Computed values

cubic STO (uniaxially strained by +1.6% along [111], zero transverse strain) was studied in PBE+U (remark: without LO-TO splitting), where its highest-frequency Γ mode without LO–TO splitting equals 521 cm-1. When unstrained SrTiO3 (cubic perovskite, Pm-3m) is measured, the highest zone-centre phonon is 546 cm⁻¹ (earlier experimental reports).
Within PBE0@PBE, Al₂InSb₃ (P3m1) is found to have a calculated energy gap of 2.13 eV.
Within GGA-PBEsol, InZr₃Hf₂ (P6̄m2) is found to have a volume of 22.2 A^3/atom.
Within GGA-PBE, Fe₂P (diiron phosphide) (Fm3̄m) is found to have an average DOS within approximately ±0.2 eV of the Fermi level of 1.121 states/eV per atom, a mean magnitude of the group velocity on the Fermi surface of 3.137 10⁵ m/s, a spin polarisation near the Fermi level of -65.29 % and a largest local magnetic moment (spin contribution) of 1.082 μ_B. As measured, Fe2P (P-62m) has an ordered moment of 1.7 μB (single crystal, for Fe, 77 K, polarized neutron diffraction at liquid-nitrogen temperature).
Rh₃Cr (Pm3̄m) was studied in SevenNet-0 (machine-learned potential) (remark: without LO-TO splitting), where its highest-frequency Γ mode without LO–TO splitting equals 218 cm-1.
Within GGA-PBEsol, Zn₂SSe (P3m1) ((112̄0) plane strained biaxially by +1%) is found to have a directionally averaged hole effective mass (harmonic mean) of 0.335 mₑ, an E_strain of 1.363 meV per atom and a mean in-plane stress (negative in compression) of 1.266 GPa.
Co3NiCu (R3m) (-0.8% uniaxial strain along [0001]) was studied in SevenNet-0 (machine-learned potential), where its E_strain equals 0.491 meV per atom and its uniaxial tensile stress (negative in compression) equals -1.765 GPa.
Nb₂LiNaO₆ (R3) was studied in GLLB-SC, where its CBM effective mass equals 1.55 mₑ.